SC16 GaAs / PBEsol / lowest q = 0 optical phonon frequency ν_opt (minus sign if imaginary) 60.75 cm^-1 / κl,avg (300 K) 11.76 W/(m K) / orientation-averaged phonon thermal conductivity at room temperature for isotopically pure material 11.83 W/(m K); vs measured: GaAs (F-43m): thermal conductivity = 48 W/(m K)
CsRbAuBi (Ama2), on the lattice of CsKAuBi / HSE06 / theoretical VBM–CBM gap 1.47 eV
InGa₂BPN₃ (Cm, no. 8) / LDA / V/N 12.3 Å^3/atom
Mg₂VO₃ (Immm, no. 71) / MGGAC / average electron effective mass 0.39 m_0
ZrVI₆ (P3̄1m, no. 162) / r2SCAN+D3(BJ) (remark: not the ground state) / a-axis lattice constant 7.213 Å / cell length c 6.745 Å / ρ_calc 4.937 g/cc / average nearest-neighbor distance 2.835 Å
PbSiTe₃ (P3̄1m, no. 162) / BEEF-vdW / V/N 34.9 Å^3/atom
CoNi (Pm-3m) / EAM (force field) (remark: without LO-TO splitting) / ω_max(Γ) 280 cm^-1
ordered RbVBr₂.₅Cl₀.₅ (Amm2, no. 38) / PBEsol (remark: not the ground state) / magnetic moment 0.60 μB/atom
ordered Na₀.₅Li₁.₅BF₅ (C2/m, no. 12), +1% biaxial strain parallel to (001) / PET-OMat-S (machine-learned potential) / V/N 11.5 Å^3/atom
ordered Mg₀.₅Zn₀.₅Te (Pmc2₁, no. 26) / OFR2 / theoretical lowest direct bandgap 1.920 eV
Nb₂CuC (R3̄m, no. 166), same cell size and shape as Nb₂AuC / r²SCAN (remark: without LO-TO splitting) / ω_max(Γ) 602 cm^-1
Ta5TiC3 (P3m1) / r²SCAN / E_form -0.73 eV/atom
YPt (Pm3̄m, no. 221) / HSE06 / theoretical VBM–CBM gap 0.00 eV
CaMgVI₆ (P312, no. 149), -1% biaxial strain parallel to (0001) / rVV10 / V/N 35.3 Å^3/atom
BaMnCoP₂ (I4̄m2, no. 119) / r²SCAN / V/N 17.9 Å^3/atom
anti-rutile Ti₂N, under uniaxial strain of -1.5% in the [110] direction / r²SCAN (remark: without LO-TO splitting) / ω_max(Γ) 652 cm^-1
Sr2CdSe2F2 (P-4m2) / GLLB-SC (remark: doubtful) / mh* (harmonic average over directions) 0.845 m_0
NaLiMgTe₂ (P3m1, no. 156) / HSE06 / theoretical VBM–CBM gap 2.72 eV
Ba₂CrNbO₆ (Fm3̄m, no. 225) / LAK (remark: not the ground state) / maximum spin magnetic moment on a single atom 2.790 Bohr magnetons
Ti₂N₂S (P3̄m1, no. 164) / PBEsol / N(E) within ~0.2 eV of EF 0.059 states/eV per atom / GH 85.61 GPa / VRH Young's modulus 222.0 GPa / elastic stiffness constant C11 295.3 GPa / elastic stiffness constant C12 154.8 GPa / elastic stiffness constant C13 112.6 GPa
Ca₃STe₂ (P3̄m1, no. 164) / M08-HX / theoretical lowest direct bandgap 5.218 eV
NaKInGaF6 (F-43m) / PET-MAD-S 1.6 (machine-learned potential) / GH 22.39 GPa / VRH Young's modulus 58.43 GPa / highest zone-center phonon frequency of the computed cell 532.5 cm^-1 / Poisson's ratio (Hill) 0.305 / vL (polycrystal) 4.380 km s⁻¹ / polycrystalline transverse sound velocity 2.320 km s⁻¹
1T-SnS₂ / RS-DDH / theoretical lowest direct bandgap 2.782 eV; vs measured: smallest direct gap = 2.88 eV (optical measurement)
Mg₃SnS₄ (P4/mmm, no. 123) / HSE06 / elastic stiffness constant C44 37.65 GPa / Poisson's ratio (Hill) 0.239 / vL (polycrystal) 6.116 km s⁻¹ / polycrystalline transverse sound velocity 3.581 km s⁻¹ / elastic Debye temperature θD 438.4 K